Calculated properties

BiCdO2Cl (P21/m, No. 11)
functional: r²SCAN+D4
electron band mass: 0.72 m_0

BaSnS2 (P21/c, No. 14)
functional: r²SCAN+rVV10
electron band mass: 0.39 m_0

beta-BiI (C2/m)
functional: DFT-r2SCAN
electron band mass: 0.22 m_0
experiment: electron mass 0.15 m_e (2.6e+18 carriers per cm³, in the basal plane, Shubnikov-de Haas cyclotron mass)

Cd6Se5Br2 (I-4m2, No. 119)
functional: r²SCAN+D4
electron band mass: 0.16 m_0

YInS2 (R-3m, No. 166)
functional: DFT-r2SCAN
electron band mass: 1.01 m_0

TlSbS2 (P21/m, No. 11)
functional: DFT-PBE
electron band mass: 0.28 m_0

In3SeS2 (Cm, No. 8)
functional: r²SCAN+rVV10
electron band mass: 0.16 m_0

ordered Ga0.5Al0.5N (Pna21, No. 33)
functional: DFT-r2SCAN
electron band mass: 0.28 m_0

MgGeTeO6 (P312, No. 149)
functional: DFT-r2SCAN
electron band mass: 0.39 m_0

TlInCl2 (Pmmn, No. 59)
functional: r²SCAN+rVV10
electron band mass: 0.37 m_0

AlSn2TaO6 (R3m)
functional: DFT-r2SCAN
electron band mass: 0.71 m_0

InGa3AsP3 (Cm, No. 8)
functional: r²SCAN+rVV10
electron band mass: 0.14 m_0

2H-PbI2 (P-3m1)
functional: r²SCAN+rVV10
electron band mass: 0.37 m_0

CaZrNI3 (P21/c, No. 14)
functional: r²SCAN+rVV10
electron band mass: 0.46 m_0

SrCaGe (Pnma, No. 62)
functional: r²SCAN+rVV10
electron band mass: 0.28 m_0

TaNbSe2Cl2 (P3m1, No. 156)
functional: DFT-r2SCAN
electron band mass: 0.75 m_0

Na2MoSe4 (I-42m, No. 121)
functional: DFT-r2SCAN
electron band mass: 0.58 m_0

CdIn2Se4 (I-42m, No. 121)
functional: DFT-r2SCAN
electron band mass: 0.16 m_0
experiment: CdIn2Se4 (phase not stated): electron mass 0.15 m_e (approximate, thermoelectric power)

NaCa2AgSb2 (Pmn21, No. 31)
functional: DFT-r2SCAN
electron band mass: 0.37 m_0

CaAs2O6 (P-31m, No. 162)
functional: DFT-r2SCAN
electron band mass: 0.49 m_0

PbGaBr3 (R3c, No. 161)
functional: DFT-r2SCAN
electron band mass: 1.07 m_0

SrCuScSe3 (Cmcm, No. 63)
functional: DFT-r2SCAN
electron band mass: 0.78 m_0

HfSn2SeS5 (P3m1, No. 156)
functional: r²SCAN+rVV10
electron band mass: 0.55 m_0

PdSiS3 (Pmma, No. 51)
functional: DFT-r2SCAN
electron band mass: 0.44 m_0

CaSnN2 (R-3m)
functional: r²SCAN+rVV10
electron band mass: 0.21 m_0

SrBi2O4 (I4/mmm)
functional: DFT-r2SCAN
electron band mass: 0.36 m_0

CsAlTe2 (I-42d)
functional: DFT-r2SCAN
electron band mass: 0.71 m_0

CaMg2Sb2 (P-3m1, No. 164)
functional: DFT-r2SCAN
electron band mass: 0.33 m_0

Sb2SeS2 (R3m, No. 160)
functional: r²SCAN+rVV10
electron band mass: 0.30 m_0

ordered In0.25Al0.75P (R3m, No. 160)
functional: r²SCAN+rVV10
electron band mass: 0.35 m_0

Ga2GeTe (P-4m2, No. 115)
functional: DFT-r2SCAN
electron band mass: 0.25 m_0

La2GeI2 (P-3m1, No. 164)
functional: DFT-r2SCAN
electron band mass: 0.36 m_0